Calculated properties

When Ni2GaSi (space group P4/mmm, no. 123) is calculated with r2SCAN meta-GGA, the E_f is -0.37 eV atom⁻¹.
We ran HSE06 hybrid DFT on an arsenic-on-selenium substitution (next to 4 Zn) in Cd2Zn2SSe3 (space group P3m1, no. 156) (1 out of 12) (remark: doubtful: the k-mesh, or the interpolation on it, may be too coarse) and found that its calculated largest spacing between adjacent energy levels near the Fermi level is 1.625 eV.
We ran HSE12s on the (11-20) MnCu3Al6 surface (space group P3m1, no. 156) (thickness t = 8.2 Å) and found that its magnetic moment per atom is 0.37 μ_B/atom.
We ran r2SCAN meta-GGA on NbOBr2 (space group P-1, no. 2) and found that its conduction-band effective mass is 0.83 m₀.
We ran r2SCAN meta-GGA on the (11-20) surface of PdAuIn (space group R-3m) (8.8 Å film) and found that its E_surf is 0.82 J m-2.
We ran r2SCAN+D3(BJ)-ATM on In5Ga3Te4Se4 (space group Cm, no. 8) and found that its conduction-band effective mass is 0.24 m₀.
We ran r2SCAN0 on a germanium-on-phosphorus substitution in Al4PAs3 (space group P-4m2, no. 115) (1 out of 4) (remark: doubtful) and found that its M_tot per cell is 1 Bohr magnetons.
We ran r2SCAN meta-GGA on a zirconium-on-lanthanum substitution (site 3 of 5) in La12In3Ga (space group P4/mmm, no. 123) (1 out of 24) and found that its near-Fermi-level density of states (DOS, window half-width ≈ 0.4 eV) is 1.112 states/eV per atom.
We ran HSE06 hybrid DFT on a silicon-on-germanium substitution in YRu2Ge2 (space group I4/mmm, no. 139) (1 out of 10) and found that its near-Fermi-level density of states (DOS, window half-width ≈ 0.4 eV) is 0.362 states/eV per atom.
We ran BEEF-vdW on O substituting for N in MgLa4N (space group P-1) (1 in 6) and found that its near-Fermi-level density of states (DOS, window half-width ≈ 0.4 eV) is 1.137 states/eV per atom.
When the (0 0 1) Fe surface (space group Fm-3m, no. 225) (thickness t = 3.4 Å) is calculated with vdW-DF-C09 (remark: doubtful: it includes the strain energy of another functional's geometry), the E_surf is 3.30 J m-2. Experiment gives Fe (phase not stated) a mean surface energy of 1.95 J/m² (crystal-vapor).
We ran DFT (PBEsol) on a neutral O interstitial in NaSrRhF6 (space group P312) (27-atom cell) and found that its M_tot per cell is 2 Bohr magnetons and its maximum local spin moment is 0.652 Bohr magnetons.
We ran HSE06 hybrid DFT on the (0 1 0) WSnS3Te surface (space group Imm2, no. 44) (thickness t = 8.7 Å) and found that its calculated minimum direct band gap is 0.796 eV.
We ran vdW-DF-C09 on the (1 1 0) LiNbIrAl surface (space group F-43m, no. 216) (thickness t = 4.3 Å) and found that its work function Φ is 3.54 eV.
We ran r2SCAN meta-GGA on a neutral native tellurium interstitial in Na6OTe2 (space group P-3m1, no. 164) (pure-element reservoirs, 27-atom supercell) and found that its defect formation energy is 1.24 eV.
When a molybdenum-on-tantalum substitution in MAX-phase Ta2GaC (1 out of 16) is calculated with r2SCAN meta-GGA, the energy of substitution is 0.91 eV.
We ran rev-vdW-DF2 on an ultrathin sheet of MoSTe (space group Pmmn, no. 59) (1 monolayer) and found that its IP is 5.35 eV.
When In7NP6 (space group Imm2, no. 44) is calculated with PBEsol0, the calculated largest spacing between adjacent energy levels near the Fermi level is 1.008 eV and the calculated occupied-unoccupied gap is 1.008 eV.
We ran r2SCAN meta-GGA on a magnesium-on-calcium substitution in CaWO4 (space group C2/c, no. 15) (1 out of 4) and found that its energy of substitution is 2.29 eV.
When the (10-10) surface of YSc3Ni4 (space group R-3m) (3.8 Å film) is calculated with GAM (remark: doubtful: it includes the strain energy of another functional's geometry), the E_surf is 1.74 J m-2.
When AgAu3Cd2O8 (space group P-1) is calculated with MACE-MPA-0 (machine-learned potential), the mean atomic volume is 13.3 A^3/atom.
When an iridium-on-hafnium substitution in HfS3 (space group P21/m, no. 11) (dopant: Ir, 25%) is calculated with r2SCAN+rVV10, the calculated largest spacing between adjacent energy levels near the Fermi level is 0.762 eV and the calculated occupied-unoccupied gap is 0.380 eV. Measurements on undoped HfS3 (monoclinic P2_1/m, P21/m) find a band gap of 2.45 eV (single crystal, UV-VIS absorption).
When the (0 0 1) MgZnSi2O6 surface (space group C2/c, no. 15) (thickness t = 5.0 Å) is calculated with r2SCAN+D3(BJ), the IP is 6.20 eV.
We ran r2SCAN meta-GGA on the (11-20) BaZn2Al surface (space group R-3m, no. 166) (thickness t = 8.8 Å) and found that its mean nearest-neighbour distance is 2.791 Å, its height difference between the highest and lowest nuclei in the film is 7.232 Å and its shortest interatomic contact is 2.586 Å.
We ran r2SCAN meta-GGA on VNi2Ga (space group I4/mmm, no. 139) and found that its near-Fermi-level density of states (DOS, window half-width ≈ 0.2 eV) is 0.772 states/eV per atom and its mean Fermi velocity ⟨vF⟩ is 2.342 10⁵ m/s.
When CoPd4Pt4 (space group Cm, no. 8) is calculated with EAM (force field), the mean atomic volume is 14.3 A^3/atom.
When W substituting for Si in tetragonal SiS2 (space group I-42d) (1 in 8) is calculated with HSE06 hybrid DFT, the calculated largest spacing between adjacent energy levels near the Fermi level is 1.655 eV and the calculated occupied-unoccupied gap is 1.112 eV.
When a tantalum-on-germanium substitution in Ti5Ge3 (space group P63/mcm, no. 193) (1 out of 12) is calculated with DFT (PBEsol), the near-Fermi-level density of states (DOS, window half-width ≈ 0.4 eV) is 0.824 states/eV per atom.
We ran DFT-LDA on the (0 1 0) AgCuO2 surface (space group P21/c, no. 14) (thickness t = 6.5 Å) and found that its IP is 5.66 eV.
We ran PET-OMat-S (machine-learned potential) on Co4Pt4Ni (space group I4/mmm, no. 139) and found that its E_f is -0.07 eV atom⁻¹.
When a niobium-on-titanium substitution in TiPtNiZn (space group I-4m2, no. 119) (1 out of 8) is calculated with r2SCAN meta-GGA, the unit cell dimension a is 3.867 Å, the lattice constant c is 7.284 Å, the ⟨d⟩ from the doped site to its 12 NNs is 2.700 Å and the volume change per atom is 0.750 %.
When Ag7In3 (space group C2/m, no. 12) is calculated with r2SCAN meta-GGA, the unit cell dimension a is 15.12 Å, the b is 4.262 Å, the lattice constant c is 5.923 Å, the mass per unit volume is 9.784 g/cc, the mean nearest-neighbour distance is 2.913 Å and the angle β between the conventional lattice vectors a and c is 102.1 deg.